| formula | space group | case | method | remark | top optical phonon [cm⁻¹] | experiment |
|---|---|---|---|---|---|---|
| cristobalite-type BPO4 | I-4 | -1.5% uniaxial strain along [110], other dimensions held | GGA-PBE | without LO-TO splitting | 1088 | - |
| hexagonal HfTaN$_2$ | P$\bar{6}$m2 | +1% uniaxial strain along [0001] | GGA-PBEsol | without LO-TO splitting | 650 | - |
| cubic ZrSiO$_4$ (zirconium(IV) silicate) | F$\bar{4}$3m | - | GGA-PBE | without LO-TO splitting | 1025 | ZrSiO4 (zircon, tetragonal, I41/amd): highest zone-centre phonon 1008 cm⁻¹ (Raman spectroscopy) |
| Al2PAs | R3m | - | MACE-MPA-0 (machine-learned potential) | without LO-TO splitting | 396 | - |
| hexagonal PtAu | P$\bar{6}$m2 | +2.25% biaxial strain in the (0001) plane, other dimensions held | PET-OMAD-S (machine-learned potential) | without LO-TO splitting | 149 | - |
| 1T-hafnium(IV) selenide | P$\bar{3}$m1 | +3.6% shear strain between [11-20] and [0001] | MACE-MPA-0+D3(BJ) (machine-learned potential) | without LO-TO splitting | 213 | - |
| WPI | - | two-dimensional structure, -1.5% biaxial strain in its plane | MACE-MPA-0 (machine-learned potential) | without LO-TO splitting | 266 | - |
| tetragonal CdZn$_2$P$_2$ | P$\bar{4}$2m | - | WC | without LO-TO splitting | 346 | - |